DFT results

Formula & Space group & Case & Functional & Mean atomic volume [Å³ per atom] & measured \\
\hline
InAl2Ga3N6 & P1 & - & DFT (PBEsol) & 12 & - \\
Al1 O4 W1 & #12 & ε$_{biax}$ = -1% in the (010) plane & HSE06 hybrid DFT & 10 & unstrained Al1 O4 W1 (C2/m): volume = 9.78 Å³/atom (diffraction) \\